Simulation summary

We ran r²SCAN on Hf2Mo (space group Cmcm) (+1% uniaxial strain along [010]) and found that its longest center-to-vertex distance in the Mo coordination polyhedron is 2.979 Å.
We ran r²SCAN on CaTlSbBr2Cl4 (space group C2) (remark: without LO-TO splitting) and found that its highest Γ-point phonon frequency is 240 1/cm.
When YGe2 (space group P6/mmm) (in the YSi2 lattice) is calculated with LDA, the calculated bandgap energy is 0.0 eV. When unstrained YGe2 (Cc (tetragonal), I41/amd) is measured, the band gap is 0 eV (a metal, no gap).
We ran MS0 on Co2PdPt5 (space group I4/mmm) (uniaxial strain ∥ [001]: +2.4%) and found that its density of states within about 0.2 eV of the Fermi energy is 1.462 states/eV per atom, its spin polarization P close to the Fermi level is -55.29 % and its maximum spin magnetic moment on a single atom is 2.272 μ_B.
When In2BNP2 (space group Cm) (-2.25% uniaxial strain along [001]) is calculated with HSE06, the volume is 17 Å3/atom.
When CaCu2SiSe4 (space group I-42m) is calculated with r²SCAN, the lowest zone-center optical phonon frequency (negative if imaginary) is 38.89 1/cm.
When NiAgCu2 (space group I-4m2) is calculated with PBEsol, the E_form is 0.1 eV/atom.
When Al5P3Se3 (space group Pmm2) is calculated with LDA, the volume is 22 Å3/atom.
When VAu4 (space group I4/mmm) (-3% (001) biaxial strain) is calculated with optB88-vdW, the density of states within about 0.2 eV of the Fermi energy is 0.601 states/eV per atom.
When Ba3PtO4 (space group I4/mmm) is calculated with HSE06, the volume is 18 Å3/atom.
When SnGeO4 (space group Pmmm) (+3% uniaxial strain along [100]) is calculated with PBEsol, the strain-induced change in total energy is 9.120 meV atom⁻¹ and the longitudinal stress in uniaxial tension (+) or compression (−) is 8.792 GPa.
When MgTi2Rh3 (space group P4/mmm) is calculated with PBEsol, the density of states within about 0.2 eV of the Fermi energy is 0.687 states/eV per atom, the Voigt–Reuss–Hill shear modulus is 68.30 GPa, the VRH Young's modulus is 179.8 GPa, the elastic constant C11 is 243.2 GPa, the elastic constant C12 is 148.6 GPa and the elastic constant C13 is 114.0 GPa.
We ran r²SCAN on MgTlBiCl6 (space group P312) (+2.4% (11-20) biaxial strain) (remark: without LO-TO splitting) and found that its highest Γ-point phonon frequency is 270 1/cm.
We ran vdW-DF2 on LiCuInAlTeS3 (space group P1) (remark: doubtful) and found that its hole effective mass mh* harmonically averaged over directions is 0.595 mₑ.
We ran DD-r²SCANH on Bi4Te3S3 (space group Pmn21) (under +2.25% shear between [010] and [100]) and found that its calculated bandgap energy is 1.2 eV. Measurements on unstrained Bi2Te1.5S1.5 (alloy, R-3m) find a band gap of 0.2 eV (ARPES at 10-80 K).
We ran PBEsol on Sc2InGaO6 (space group P-3m1) and found that its elastic Debye temperature θD is 435.1 K.
We ran HSE06 on AlGaP2Te6Se2 (space group P1) and found that its calculated bandgap energy is 1.1 eV.
When Al6Si5 (space group R-3c) (-1.6% (0001) biaxial strain) is calculated with HSE06, the out-of-plane strain normal to (0001) is 0.844 %.
We ran PBEsol on CeNI (space group P4/nmm) (remark: doubtful) and found that its CBM effective mass is 5.90 mₑ.
We ran PET-MAD-S 1.6+D3(BJ) (machine-learned potential) on Al4Te4BrClI2 (space group P1) and found that its E_form is -0.9 eV/atom.
We ran HSE06 on Li2Mg2InGaO6 (space group C2) and found that its calculated minimum direct band gap is 4.954 eV.
We ran r²SCAN on Sc7Ti (space group P-6m2) and found that its E_form is 0.0 eV/atom.
When ZnCdO4 (space group P21/c) is calculated with PBEsol+D3(BJ) (remark: doubtful), the CBM effective mass is 1.29 mₑ.
We ran r²SCAN+rVV10 on Sn2PtSe6 (space group P-31m) and found that its lattice constant a is 6.539 Å, its c is 6.120 Å, its D_calc is 6.640 g/cm³, its avg. NN distance rNN is 2.559 Å and its average distance from Se to its 3 nearest neighbors is 2.643 Å.
When Tl2SrPb2Se4 (space group C2/m) is calculated with TASK, the CBM effective mass is 0.40 mₑ.
When Mo4SSe5Te2 (space group Pm) is calculated with r²SCAN+SOC (remark: doubtful), the CBM effective mass is 0.62 mₑ.
When ScAgO2 (space group P63/mmc) (at 8 GPa) is calculated with PBEsol (remark: without LO-TO splitting), the highest Γ-point phonon frequency is 717 1/cm.
We ran PET-OMat-S (machine-learned potential) on TiV2MoN4 (space group P3m1) and found that its compression modulus is 315 GPa.
We ran PBEsol on CoAgCu3 (space group R3m) and found that its lowest zone-center optical phonon frequency (negative if imaginary) is 60.12 1/cm.
When CsAg2Cl3 (space group Immm) is calculated with PBEsol, the static dielectric constant κ is 9.
We ran LDA on MoBr6 (space group R-3) (at a pressure of 4 GPa) and found that its calculated bandgap energy is 0.0 eV.
We ran HSE06 on VAu3 (space group R-3m) and found that its calculated bandgap energy is 0.0 eV.